DFT results

r2SCAN gives GeNi6Ga (P4/mmm) a volume per atom of 11 Å3/atom. r2SCAN predicts that Zn2CaS3 (C2/m) (remark: without LO-TO splitting) has a highest phonon wavenumber at q = 0 (without LO–TO splitting) of 313 cm-1. SCAN gives Ruddlesden-Popper TiSr2O4 (+1.5% shear strain between [110] and [001]) a calculated bandgap of 2.4 eV. Experiment gives unstrained TiSr2O4 (I4/mmm) a band gap of 3.52 eV (powder, 295 K, diffuse reflectance). r2SCAN gives AlInO3 (R3c) a harmonic mean of the directional hole effective masses of 2.753 mₑ. LDA predicts that CBr4 (I-42m) has a m_e* of 0.92 mₑ. PBE0 predicts that Bi2Se2Te (R3m) (+1% biaxial strain in the (0001) plane) has a calculated bandgap of 1.2 eV. As measured, unstrained Bi2Se2Te (alloy, R-3m) has a band gap of 0.25 eV (ARPES at 10-80 K). r2SCAN gives Hf2Pt2Co2ZnGa (P-4m2) (at 1.5 GPa) an average DOS within approximately ±0.2 eV of the Fermi level of 0.231 states/eV per atom, a spin polarisation of the electronic states near the Fermi level of 95.87 % and a largest single-site spin moment (m_max) of 1.555 μ_B. PBEsol predicts that Nb2FeO6 (P42/mnm) has a lowest optical phonon frequency at Γ (imaginary shown as negative) of -164.0 cm-1.